First-principles data

| crystal | symmetry | case | functional | remark | result | measured |
|---|---|---|---|---|---|---|
| ClNSr$_2$ | R$\bar{3}$m, No. 166 | biaxial ε$_∥$ = -4.5%, (0001) plane | DFT-PBE | - | lowest Γ-point phonon frequency excluding acoustic modes (imaginary reported as negative) 106.6 cm^-1 | - |
| ordered Si$_{0.125}$Ge$_{0.875}$ | Pmm2, No. 25 | biaxial ε$_∥$ = -0.5%, (001) plane | MACE-MPA-0 (machine-learned potential) | - | E$_{strain}$ 0.595 meV/atom; average of the two in-plane principal stresses (tension taken as positive) -0.834 GPa | - |
| K2Zn3P2Br2 | Ima2 | +1.5% shear strain between [001] and [100] | DFT-PBE | - | directional harmonic mean hole mass ⟨1/m$_h$*⟩⁻¹ 1.147 m_e; E$_{strain}$ -0.002 meV/atom; τ -0.017 GPa | - |
| ordered W$_{0.25}$Mo$_{0.75}$O$_3$ | Pm, No. 6 | +4.5% equibiaxial strain in (001), other strain components zero | DFT-PBE | - | conduction-band effective mass 1.62 m_e | - |
| ordered Mg$_{0.2}$Cd$_{0.4}$Zn$_{0.4}$O | R3m, No. 160 | - | MACE-MPA-0 (machine-learned potential) | - | bulk elastic modulus 103 GPa | - |
| SrAl2 | Fd-3m | on the lattice of BaAl2 | DFT-r2SCAN | doubtful | VRH Poisson's ratio 0.144; aggregate shear-wave velocity V$_S$ 3.263 km s⁻¹ | - |
| AlB2N2Sb | Cm | - | PET-OMAD-S (machine-learned potential) | - | V/N 14.7 A^3/atom | - |
| anatase TiO2 | I41/amd | - | DFT-r2SCAN | - | directional harmonic mean hole mass ⟨1/m$_h$*⟩⁻¹ 1.488 m_e | hole mass = 0.8 m_e (anatase, 298 K) |
| CN$_2$Nb$_3$ | P$\bar{3}$m1, No. 164 | - | MACE-MPA-0 (machine-learned potential) | - | lowest Γ-point phonon frequency excluding acoustic modes (imaginary reported as negative) -32.08 cm^-1 | - |
| ordered Hf$_{0.75}$Ti$_{0.25}$N | Pm$\bar{3}$m, No. 221 | biaxial ε$_∥$ = +1.5%, (001) plane | PET-OMAD-S (machine-learned potential) | - | E$_{strain}$ 8.791 meV/atom; average of the two in-plane principal stresses (tension taken as positive) 8.312 GPa | - |
| CoCr$_4$CuO$_8$ | F$\bar{4}$3m, No. 216 | - | DFT-PBEsol | not the ground state; doubtful | V/N 9.9 A^3/atom | - |
| NiPdPt$_2$Si$_4$ | Pm, No. 6 | - | PET-OMat-S (machine-learned potential) | without LO-TO splitting | highest Γ-point phonon frequency 412 cm^-1 | - |
| CoCuNb$_6$ | Pm$\bar{3}$, No. 200 | ε_[001] = +1.6%, uniaxial | DFT (LDA) | - | V/N 15.7 A^3/atom | - |
| B$_{12}$Sc | Fm$\bar{3}$m, No. 225 | -2.25% equibiaxial strain in (110), other strain components zero | PET-MAD-S 1.6 (machine-learned potential) | - | E$_{strain}$ 14.35 meV/atom; average of the two in-plane principal stresses (tension taken as positive) -13.84 GPa | - |
| AgZr$_2$ | I4/mmm, No. 139 | - | DFT (LDA) | - | V/N 20.0 A^3/atom | volume = 21.08 Å³/atom (diffraction) |
| GaNiTi | P$\bar{6}$2m, No. 189 | - | DFT-r2SCAN | - | ΔH$_f$ -0.59 eV/atom | - |